## tetragonal Cl4K2Mn [I4/mmm]
r2SCAN+U results
calculated minimum direct band gap: 4.69 eV

## tetragonal Cu2FeS4Ti [P-42m]
r2SCANh results
energy gap at the r²SCANh level: 1.45 eV
r²SCANh direct–fundamental gap difference: 0.05 eV

## double perovskite Gd2O6TiZn
r²SCAN results
formation energy: -3.24 eV atom⁻¹

## orthorhombic BrIn [Cmcm]
HSE06 results
calculated minimum direct band gap: 1.68 eV
measured: smallest direct gap 2.33 eV (2 K, polarised reflection)